Task: estimate the SevenNet-l3i5 (machine-learned potential) result for the titanium niobium vanadium nitride TiNbVN3 in Imm2.
Answer: formation energy from the elements -1.24 eV/atom

Task: estimate the PBEsol result for Heusler MnFe2Al in Fm-3m.
Answer: formation energy from the elements -0.22 eV/atom

Task: estimate the SCAN result for ZrSSe in P-3m1 (remark: doubtful: it includes the strain energy of another functional's geometry).
Answer: formation energy from the elements -1.65 eV/atom

Q: What does PET-OMat-S (machine-learned potential) give for ordered AlP0.6Sb0.4 in R3m?
A: The formation energy from the elements is -0.36 eV/atom.

Task: estimate the vdW-DF result for the strontium lead tin oxide SrPbSn2O6 in Amm2.
Answer: formation energy from the elements -1.85 eV/atom

Q: What does r2SCAN give for Zr3RuN4 in P-6m2?
A: The formation energy from the elements is -1.13 eV/atom.

Q: What does PBEsol give for B2 CuTi (CsCl-type starting geometry)?
A: The formation energy from the elements is -0.04 eV/atom.
In experiments on CuTi (P4/nmm), the formation enthalpy is -22.2 kJ/mol (powder, calorimetry).

Task: estimate the r2SCAN result for MgZn4S5 in I-4.
Answer: formation energy from the elements -1.11 eV/atom

Task: estimate the r2SCAN result for ordered Sn0.5Si1.5GeC in Pmm2 (remark: doubtful: it includes the strain energy of another functional's geometry).
Answer: formation energy from the elements 0.40 eV/atom

Task: estimate the r2SCAN result for SnHfSi2O8 in I-4m2.
Answer: formation energy from the elements -2.88 eV/atom

Task: estimate the PBE+rVV10L result for ordered GaTe0.25Se0.75 in P3m1 (remark: doubtful: it includes the strain energy of another functional's geometry).
Answer: formation energy from the elements -0.48 eV/atom

Task: estimate the r2SCAN result for the Ag-In compound AgIn in Fd-3m.
Answer: formation energy from the elements 0.10 eV/atom

Task: estimate the PBEsol result for the zirconium tantalum titanium silicide ZrTaTi6Si8 in Pmm2.
Answer: formation energy from the elements -0.57 eV/atom

Q: What does r2SCAN give for the manganese cobalt boride MnCoB2 in I-4m2 (remark: doubtful: it includes the strain energy of another functional's geometry)?
A: The formation energy from the elements is -0.36 eV/atom.

Q: What does r2SCAN give for the Ti-Zn compound TiZn2 in Fd-3m?
A: The formation energy from the elements is -0.29 eV/atom.

Task: estimate the PBE+D3 result for a two-dimensional (2D) nanosheet of ordered Sn0.5Ge0.5Te2 (remark: doubtful: it includes the strain energy of another functional's geometry).
Answer: formation energy from the elements 0.11 eV/atom

Task: estimate the PBE result for the titanium tantalum oxide Ti3TaO8 in P2/m.
Answer: formation energy from the elements -2.97 eV/atom

Task: estimate the PBE result for MnAs2P2 in C2/c.
Answer: formation energy from the elements -0.19 eV/atom

Q: What does TPSS give for MoAg in Pmma (remark: doubtful: it includes the strain energy of another functional's geometry)?
A: The formation energy from the elements is 0.51 eV/atom.

Task: estimate the PBE result for α-Ga2O3 in R-3c (remark: doubtful: it includes the strain energy of another functional's geometry).
Answer: formation energy from the elements -1.78 eV/atom
In experiments on Ga2O3 (C2/m), the formation enthalpy is -259.9 kcal/mol (298 K).

Task: estimate the WC result for the silver telluride Ag4Te3 in R-3m (remark: doubtful: it includes the strain energy of another functional's geometry).
Answer: formation energy from the elements 0.12 eV/atom

Task: estimate the PBE result for YSiGeNbO8 in I-4m2.
Answer: formation energy from the elements -2.54 eV/atom

Q: What does PBE give for ordered Ba0.5Sr0.5HfAu2Bi2 in R3m (remark: doubtful: it includes the strain energy of another functional's geometry)?
A: The formation energy from the elements is -0.36 eV/atom.

Task: estimate the PBEsol result for Ti3CN2 in C2/m.
Answer: formation energy from the elements -1.64 eV/atom